DFT results

## B2 Hg1 O6 Zr1 (space group R-3)
PBEsol results
remark: doubtful: it includes the strain energy of another functional's geometry
E_form: -2.34 eV atom⁻¹

## ordered Ba1.5Sr0.5TiO4 (space group Amm2)
MACE-MPA-0 (machine-learned potential) results
E_form: -3.11 eV atom⁻¹

## fct iron platinum, (001) biaxial strain, ε∥ = +1.5%, ε⊥ = 0
PET-OMat-S (machine-learned potential) results
strain energy: 7.304 meV atom⁻¹
average in-plane stress (σxx + σyy)/2 (tensile > 0): 1.540 GPa

## ordered Mg0.6Zn0.4O (space group R-3m), uniaxially strained by +1.5% along [0001]
PBEsol results
strain energy: 1.912 meV atom⁻¹
uniaxial stress (tension positive): 4.274 GPa

## ordered Sn0.2Si0.3Ge0.5 (space group Imm2), uniaxially strained by +3% along [010]
PBEsol results
strain energy: 7.349 meV atom⁻¹
uniaxial stress (tension positive): 3.249 GPa

## Sr2ZrSnO6 (space group I4/m), -2.4% biaxial strain in the (100) plane
GLLB-SC results
calculated bandgap: 7.34 eV

## silicon carbide (SiC) (space group Imm2), biaxially strained by -1.5% in the (001) plane
PBE results
longest C bond length in the first coordination shell: 1.620 Å
(001) out-of-plane strain: 0.805 %

## Sn2Ge2Se5S3, sheet, +2.4% biaxial strain in its plane
GLLB-SC results
hole effective mass (harmonic mean over directions): 0.439 m₀

## Li2CdGe (space group P-6m2)
PBEsol results
E_form: 0.15 eV atom⁻¹

## Ni1 S3 (space group Pmmm)
PET-OMat-S (machine-learned potential) results
bulk modulus K: 111 GPa

## tin monoxide (SnO) (space group Cmc21), at 2 gigapascals
LDA results
remark: doubtful
cell volume per atom: 15.6 Å³ per atom
expt.: SnO (Cmc21) at ambient pressure: volume = 19.88 Å³/atom (diffraction)

## Sc2O2Se (space group I4/mmm), at 15 GPa
HSE06 results
calculated bandgap: 2.08 eV

## Cd3AlGaSnO8 (space group Cm), +1% biaxial strain in the (010) plane
HSE06@PBE results
calculated bandgap: 1.98 eV

## Hf1 S1 Se1, sheet, in-plane strain: -1%, biaxial
r2SCAN results
calculated bandgap: 1.02 eV

## TiAs (space group P63/mmc), -0.5% uniaxial strain along [1-100]
PBEsol results
calculated bandgap: 0.00 eV

## sarcopside-type Ni3P2O8 (space group P21/c), uniaxially strained by +3% along [010]
PBEsol results
remark: doubtful
electron effective mass m*: 3.11 m₀

## lithium bromide (LiBr) (space group P63/mmc), biaxially strained by -2% in the (10-10) plane
PBE+SOC results
calculated direct band gap: 4.924 eV
expt.: unstrained LiBr (Fm-3m): band gap = 7.6 eV

## Al3Ta2N3O4 (space group I-4m2)
PW91 results
DOS within ~0.4 eV of EF: 0.104 states/eV per atom

## 10H-zinc sulfide, biaxially strained by -0.8% in the (0001) plane
MACE-MPA-0 (machine-learned potential) results
strain energy: 1.210 meV atom⁻¹
average in-plane stress (σxx + σyy)/2 (tensile > 0): -1.220 GPa

## pyrochlore-type scandium disilicate, at 6 gigapascals
PBEsol results
cell length a: 9.223 Å
density ρ: 4.370 g/cm³
⟨dNN⟩: 1.832 Å
average of the 2 shortest interatomic distances from the Sc site: 1.997 Å
expt.: Sc2Si2O7 (Fd-3m) at ambient pressure: a = 9.287 Å (powder, X-ray diffraction); Sc2Si2O7 (pyrochlore, Fd-3m) at ambient pressure: density = 4.28 g/cm³

## SrBi2Ta2O9 (space group I4/mmm), -1% biaxial strain in the (001) plane
r2SCAN results
(001) out-of-plane strain: 1.060 %

## Cs4 Ge3 S3 (space group Fmm2), at 0.5 gigapascals
PBEsol results
DOS within ~0.2 eV of EF: 0.269 states/eV per atom

## K6 Te4 Zn1 (space group P63mc), biaxially strained by +2% in the (0001) plane
PET-MAD-S 1.6 (machine-learned potential) results
strain energy: 2.597 meV atom⁻¹
average in-plane stress (σxx + σyy)/2 (tensile > 0): 0.551 GPa

## ordered In0.125Al0.875N (space group P4/mmm), biaxially strained by +1% in the (001) plane
PBEsol results
electron effective mass m*: 0.47 m₀